Compound	Symmetry	System	Functional	Remark	Result	experiment
Y2ScAlN4	P2/m	neutral Al on the Y site (site 1 of 2), 32-atom simulation cell	AM05	-	calculated max. energy gap near EF 0.492 eV; calculated HOMO-LUMO gap 0.492 eV	-
HZO (HfZrO4)	P21/m	(010) face, 5.4 Å thick layer	PBE	-	VBM depth below vacuum 5.86 eV	-
lead monoxide (PbO)	-	2D form	PBE	-	VBM depth below vacuum 4.50 eV	-
GeSi3	P3m1	As dopant on a Ge site (next to 1 Ge and 3 Si), sublattice concentration 1/9	PBE	-	cell length a 3.900 Å; cell length c 19.41 Å; avg. dopant–NN distance (4 neighbors) 2.474 Å; relative change in volume per atom 0.164 %	-
TaWN2	Pmm2	-	r2SCAN+rVV10	-	density of electronic states g(E) within roughly 0.4 eV on either side of the Fermi level 0.381 states/eV per atom	-
Zn3S2Se	P3m1	(11-20) face, 3.9 Å thick layer	PBE0@PBE	-	VBM depth below vacuum 7.15 eV	-
Ba3SrO2I4	Cm	-	PBE	-	formation energy from the elements -2.25 eV atom⁻¹	-
HfSiO4	Cmmm	(010) surface, 6.5 Å film	HSE06@PBE	-	E_vac − E_CBM 4.63 eV	-
HgSO4	-	sheet	MS2	-	VBM depth below vacuum 7.60 eV	-
ScInTa2O8	Cm	-	r2SCAN	-	formation energy from the elements -2.93 eV atom⁻¹	-
Mg2GaAl3O8	C2/m	In dopant on a Mg site, sublattice concentration 1/4	PBE	-	cell length a 10.10 Å; lattice constant b 5.864 Å; cell length c 5.923 Å; avg. dopant–NN distance (6 neighbors) 2.173 Å; relative change in volume per atom 5.045 %	-
Zn2SeTe	P-4m2	neutral Se on the Te site, 32 atoms per supercell, pure elements as reference	PBE	doubtful: it includes the strain energy of another functional's geometry	formation enthalpy -0.73 eV	-
InGa2N3	Cm	-	PBE	-	calculated energy band gap 0.54 eV	-
InGaBi2	-	film with its surfaces parallel to the (001) planes, ~15 Å thick, outermost Bi replaced by Sb	LDA	doubtful	density of electronic states g(E) within roughly 0.2 eV on either side of the Fermi level 0.377 states/eV per atom	-
YInN2	P4/mmm	Zr dopant on an In site, sublattice concentration 1/8	PET-MAD-S 1.6 (machine-learned potential)	-	substitution energy E_sub -4.68 eV	-
Sn2S2SeTe	P3m1	neutral Sn on the Te site, biaxially strained by -0.75% in the (0001) plane (ordered-cell indices), supercell of 24 atoms	optB88-vdW	-	density of electronic states g(E) within roughly 0.4 eV on either side of the Fermi level 0.324 states/eV per atom	-
2H-MoTe2	P63/mmc	sheet, 3 layers	PBE	-	electron band mass 0.54 m0	-
Pd2GeSi	P21	(100) surface, 14.8 Å film	PET-MAD-S 1.6 (machine-learned potential)	-	surface formation energy 0.74 J/m²	-
YCuTe2	P3m1	-	PBEsol	-	atomic volume 27.0 A^3/atom	-
LaPd2Sb2	P4/nmm	Ge dopant on a Sb site (5-fold site), with 12.5% germanium	WC	-	density of electronic states g(E) within roughly 0.4 eV on either side of the Fermi level 0.439 states/eV per atom	-
TiSiC2	R3m	(11-20) surface, 9.6 Å film	PET-MAD-S 1.6 (machine-learned potential)	-	surface formation energy 2.05 J/m²	-
SnGeBi4Se8	Cm	2D form, 1 layer thick	r2SCAN+D3(BJ)	doubtful	E_vac − E_CBM 5.66 eV	-
1T-SnSe2	P-3m1	sheet, 2 layers	HSEsol	-	calculated energy band gap 1.23 eV	bulk SnSe2 (P-3m1): band gap 1.05 eV (approximate value)
GeSi5	I-4m2	(100) face, 5.8-Å-thick slab passivated with hydrogen	PET-OMat-S (machine-learned potential)	-	surface energy γ relative to the bulk crystal and gas-phase H2 0.103 J/m²	-
2H-NbSe2	P63/mmc	sheet, 2 layers	r2SCAN+D3(BJ)	-	WF 5.75 eV	NbSe2 (P63/mmc): work function 5.9 eV
CoNi3Si8	C2/m	-	PBE	-	cell length a 6.629 Å; lattice constant b 3.827 Å; cell length c 12.69 Å	-
spinel germanium(IV) nitride	-	-	rSCAN	doubtful: it includes the strain energy of another functional's geometry	formation energy from the elements -0.08 eV atom⁻¹	Ge3N4 (phase not stated): formation enthalpy -68.2 kJ/mol (298 K)
CoAgSb2	P-3m1	-	SevenNet-0 (machine-learned potential)	-	bulk modulus K 95 GPa	-
SnSiGe2	R3m	(11-20) surface, 4.1 Å film, hydrogen-capped	PBE+D3	-	VBM depth below vacuum 4.97 eV	-
Ge4H	-	2D form, Br-terminated in place of the outermost H	PBEsol	-	VBM depth below vacuum 5.36 eV	-
Sn2SSe3	P3m1	P dopant on a S site, sublattice concentration 1/4	PBE+D3(BJ)	doubtful	total magnetic moment per cell 0.106 μ_B; maximum local spin moment 0.019 μ_B	-
InGaSe2	Pm	sheet, 1 layer	LDA	-	VBM depth below vacuum 6.03 eV	-